With DFT (PBEsol), we obtain for neutral V_Ge (5-fold site) in Zr3Ge3N8 (Imm2) (pure-element reservoirs, 28-atom supercell) a formation enthalpy of 3.1 eV. With DFT (r2SCAN), we obtain for BaSrAg8Zn2 (P-6m2) a Debye temperature (elastic) of 207.9 K. With DFT (PBEsol), we obtain for Ni substituting for Co (6-fold site) in Ta6Co7 (R-3m) (1 in 28) an energy of substitution of 0.0 eV. With r²SCAN+SOC, we obtain for Sb_W in Ta2WN3 (P3) (sublattice concentration 1/6) (remark: doubtful) an energy of substitution of 3.4 eV. Calculations on TiTeSe4O12 (P-1) with MACE-MPA-0 (machine-learned potential) yield an E_f of -1.3 eV per atom. With MACE-MPA-0 (machine-learned potential), we obtain for NbCrW2Os12 (P3m1) a G_Hill of 199.4 GPa, a VRH Young's modulus of 507.2 GPa, a max. Γ phonon freq. (computed cell) of 220.0 cm^-1, a mixing energy relative to NbWOs6 and CrWOs6 in the P-3m1 structure of 11.62 meV atom⁻¹, a ν (Hill average) of 0.272 and a longitudinal wave speed c_L in a polycrystal of 5.673 km s⁻¹. Calculations on neutral Mg_i in MgY5Sc4 (P4/mmm) (40-atom simulation cell) with BEEF-vdW yield a density of states N(E) averaged over approximately E_F ± 0.4 eV of 1.434 states/eV per atom. Calculations on Ga3AlP2As2 (Fmm2) with hybrid DFT (HSE06) yield a volume of 22 A^3/atom. Experimentally, CuAlO2 (R-3m) has a volume of 10.04 Å³/atom (diffraction). With PET-OMat-S (machine-learned potential), we obtain for delafossite copper(I) aluminate (R-3m) a volume of 10 A^3/atom. With DFT (r2SCAN), we obtain for Au_Ag in Y2AgSn (P4/mmm) (sublattice concentration 1/8) an energy of substitution of -1.0 eV. With r²SCAN+D3(BJ), we obtain for Se_Br in ThBrCl (P21/m) (sublattice concentration 1/8) an energy of substitution of 0.6 eV. With hybrid DFT (HSE06), we obtain for neutral V_Ca in Ca2NbN3 (Cmc21) (pure-element reservoirs, 36-atom supercell) (remark: doubtful: it includes the strain energy of another functional's geometry) a formation enthalpy of 7.1 eV. With DFT (r2SCAN), we obtain for MgMn2F6 (R-3) a volume of 15 A^3/atom. With DFT (r2SCAN), we obtain for a (100)-oriented film of La2Pd2Sn (roughly 12 angstroms thick, using the ordered phase's crystallographic axes, outermost lanthanum atoms replaced by lutetium) a density of states N(E) averaged over approximately E_F ± 0.2 eV of 0.436 states/eV per atom. With DFT (PBEsol), we obtain for Mn substituting for Cu in MoCuAl4 (P4/mmm) (1 in 4) a density of states N(E) averaged over approximately E_F ± 0.4 eV of 0.598 states/eV per atom, a degree of spin polarisation around E_F of -12.01 %, a total spin moment m_s of the cell of 3.105 μB and a maximum local spin moment of 2.226 μB. With hybrid DFT (HSE06), we obtain for the (001) surface of MnPt3Cu (Cmcm) (7.7 Å thick layer) (remark: not the ground state) a net magnetic moment μ of 1.0 Bohr magnetons per atom. With DFT (PBEsol), we obtain for neutral V_N (site 3 of 5) in Ga4Al2N5P (Cm) (36-atom simulation cell) (remark: doubtful) a total spin moment m_s of the cell of 0.479 μB and a maximum local spin moment of 0.023 μB. With DFT (r2SCAN), we obtain for the (100) surface of HfTi2Si2 (P4/mbm) (6.9 Å thick layer) a density of states N(E) averaged over approximately E_F ± 0.2 eV of 1.052 states/eV per atom. Calculations on the (101) surface of Ga2SnBi2 (I4/mmm) (7.5 Å thick layer) with DFT (PBEsol) yield a mean nearest-neighbour (NN) spacing of 2.818 Å, an extent of the slab's atomic coordinates along the surface normal of 6.428 Å and a minimum nearest-neighbour distance of 2.650 Å. With HISS, we obtain for Ca2MgS3 (Immm) (remark: doubtful) a m_e* of 0.41 m_0. Calculations on neutral V_Y in YPd5Ga (P4/mmm) (pure-element reservoirs, 28-atom supercell) with r²SCAN+D3(BJ) yield a formation enthalpy of 5.8 eV. Calculations on neutral S_i in BiSF (P63mc) (pure-element reservoirs, 24-atom supercell) with DFT (r2SCAN) (remark: doubtful: the cells may differ in a second way, such as a distortion that only some of them made, so their differences needn't come from the stated change) yield a formation enthalpy of 0.8 eV. Calculations on neutral S_Pt (next to 1 S and 5 Se) in a sheet of Pt2SSe3 (24-atom simulation cell) with HISS (remark: doubtful) yield a valence band maximum below the vacuum level of 6.0 eV. Calculations on the (110) surface of YScInAl (F-43m) (12.5 Å thick layer) with r²SCAN+SOC yield an electron work function of 3.7 eV. With PBEsol+D3, we obtain for the (100) surface of RbAu2AsS4 (I222) (9.3 Å thick layer) (remark: doubtful: it includes the strain energy of another functional's geometry) a surface energy per unit area of 0.4 J/m². Calculations on neutral V_Ca (6-fold site) in Ca3Zn (Cmcm) (supercell size: 24 atoms, chemical potential limit: Ca-rich) with DFT (PBEsol) yield a formation enthalpy of 1.4 eV. Calculations on the (100) surface of MgPtIn (I4mm) (13.9 Å thick layer) with r²SCAN+SOC yield a calculated electronic band gap of 0.0 eV. Calculations on K4Cd2PbSn (Amm2) with DFT (PBEsol) yield a calculated electronic band gap of 0.0 eV. With hybrid DFT (HSE06), we obtain for the (110) surface of KAuC2 (P4/mmm) (6.0 Å thick layer) a valence band maximum below the vacuum level of 5.6 eV. With hybrid DFT (HSE06), we obtain for the (11-20) surface of Fe5Pt (R-3m) (5.8 Å film) (remark: not the ground state) a density of states N(E) averaged over approximately E_F ± 0.2 eV of 0.307 states/eV per atom, a degree of spin polarisation around E_F of -25.39 % and a maximum local spin moment of 3.463 μB. With DFT (r2SCAN), we obtain for the (11-20) surface of TiTaZnC (R3m) (7.7 Å thick layer) a mean nearest-neighbour (NN) spacing of 2.174 Å, an extent of the slab's atomic coordinates along the surface normal of 6.124 Å and a minimum nearest-neighbour distance of 2.018 Å. Calculations on InGaSe2 (Imm2) with rev-vdW-DF2 yield a volume of 27 A^3/atom.